Calculations on Cd3Pd in I4/mmm with PBEsol+SOC yield a near-Fermi-level density of states (DOS, window half-width ≈ 0.2 eV) of 0.310 states/eV per atom and an average vF of 9.991 10⁵ m/s.

Calculations on AgSeO4 in P-1 with MACE-MPA-0 (machine-learned potential) yield a formation energy from the elements of -0.59 eV/atom.

Calculations on CaPd2AsP3 in Imm2 (-1.2% biaxial strain in the (001) plane) with PBEsol+DMFT yield a highest long-lived on-site d-electron moment in the paramagnetic (PM) phase of 0.008 Bohr magnetons, a largest equal-time local magnetic moment of any d shell of 0.710 Bohr magnetons and a m*/m_band of 1.014.

Experimentally, ZnP2 (black modification (type 2)) has a band gap of 1.6 eV (single crystal, 2 K, from C exciton series, E parallel to c). Calculations on zinc diphosphide in P-3m1 with HSE06 yield a calculated energy gap of 0.00 eV.

With PBEsol+U, we obtain for Be2HgZnTe4 in P3m1 a volume per atom of 26.4 Å3/atom.

With PBEsol, we obtain for BaCaN₄ in C2 a volume per atom of 15.0 Å3/atom.

With LDA, we obtain for CuHfPt₂ in P4/mmm a near-Fermi-level density of states (DOS, window half-width ≈ 0.2 eV) of 0.588 states/eV per atom and an average vF of 3.696 10⁵ m/s.

With HSE06+BSE, we obtain for potassium oxide in Pnma a n(589 nm) with excitonic effects of 1.978.

Calculations on Ca₂Ga₃Ru in R-3m with mBEEF yield a near-Fermi-level density of states (DOS, window half-width ≈ 0.2 eV) of 0.568 states/eV per atom.

Calculations on Ga₂N₃ScZr₆ in C2/m with PBEsol yield a compression modulus of 130 GPa.

When RhAs (B31, Pnma) is measured, the band gap is 0 eV (a metal, no gap). Calculations on rhodium monoarsenide in P6₃/mmc with PBEsol yield a calculated energy gap of 0.00 eV.

Calculations on TiRh2Al3 in P4/mmm with PBEsol yield a near-Fermi-level density of states (DOS, window half-width ≈ 0.2 eV) of 0.421 states/eV per atom, a Hill shear modulus of 90.74 GPa, a Young's modulus (Voigt–Reuss–Hill average) of 230.2 GPa, an elastic tensor component C11 of 294.6 GPa, an elastic tensor component C12 of 92.32 GPa and an elastic tensor component C13 of 131.4 GPa.

With HSE06, we obtain for Ge₂SiSn₅ in Cmm2 a near-Fermi-level density of states (DOS, window half-width ≈ 0.4 eV) of 0.058 states/eV per atom and an E_mix (ref. GeSi₃ and GeSn₃, both Cmme) of 44.20 meV/atom.

With PET-OMat-S (machine-learned potential), we obtain for Co₄Mn₃Sn in I4/mmm a softest optical mode frequency at q = 0 (negative if unstable) of 146.1 cm-1.

Calculations on L10 IrV (+0.5% biaxial strain in the (100) plane) with r2SCAN (remark: without LO-TO splitting) yield a top zone-centre optical mode of 240 cm-1.

Calculations on sodium zinc arsenate in I-4 with HSE06 yield a calculated minimum direct band gap of 5.275 eV.

Experimentally, FeS2 (Pnnm) at ambient pressure has a volume of 13.61 Å³/atom (diffraction). Calculations on marcasite iron disulfide (at 4 GPa) with PBEsol yield a volume per atom of 12.7 Å3/atom.

With PBEsol, we obtain for CoBiS in Pmn21 (+2.25% biaxial strain in the (010) plane, other dimensions held) a near-Fermi-level density of states (DOS, window half-width ≈ 0.2 eV) of 0.483 states/eV per atom, an E_strained − E_unstrained of 14.26 meV/atom and a ⟨σ∥⟩ (tension positive) of 5.445 GPa.

With OFR2, we obtain for AuCaCu in Imm2 a calculated energy gap of 0.00 eV.

With r²SCAN0, we obtain for Al₃Ga₄NP₆ in R3m a volume per atom of 18.7 Å3/atom.

With r²SCAN+rVV10, we obtain for CrNi₄ in I4/m a near-Fermi-level density of states (DOS, window half-width ≈ 0.2 eV) of 1.176 states/eV per atom.

With PBEsol, we obtain for Ga2AlBN4 in P-42m a calculated energy gap of 2.90 eV.

Calculations on rock-salt hafnium nitride in Fm-3m (+2% biaxial strain in the (111) plane, other dimensions held) with LDA yield a near-Fermi-level density of states (DOS, window half-width ≈ 0.2 eV) of 0.302 states/eV per atom, an average vF of 10.81 10⁵ m/s, an E_strained − E_unstrained of 18.08 meV/atom and a ⟨σ∥⟩ (tension positive) of 12.87 GPa.

Calculations on D019 AlZr₃ with HSE06 yield a near-Fermi-level density of states (DOS, window half-width ≈ 0.2 eV) of 0.467 states/eV per atom.